Calculated properties

formula; symmetry; system; method; remark; result; measured
SrZnF4; I41/a; -; PET-MAD-S 1.6+D3(BJ) (machine-learned potential); -; volume 14 Å³/atom; volume 14.42 Å³/atom (diffraction)
WTi₂S₅Te; P3m1; -; LDA; -; volume 18 Å³/atom; -
WMo3S6Te2; P3m1; -1.2% biaxial strain in the (0001) plane; r2SCAN+rVV10; without LO-TO splitting; top optical phonon 465 cm-1; -
indium phosphate; I4₁/amd; -; r2SCAN; without LO-TO splitting; top optical phonon 1048 cm-1; -
TaW₂MoCo₂; Fmm2; -; PBEsol; -; "longitudinal speed of sound in a polycrystal 5.632 km/s; transverse speed of sound in a polycrystal 3.032 km/s; elastic Debye temperature 417.6 K"; -
ZnInGaS4; I-4; -; HSE06; -; computed band gap 2.9 eV; -
LaHfNbO₆; P3̄1c; +0.5% isotropic strain within the (0001) plane; r2SCAN; -; static permittivity 30; -
In₄GaPAs₄; R3m; -; PBEsol; -; lowest optical phonon at the zone centre (negative if imaginary) 32.49 cm⁻¹; -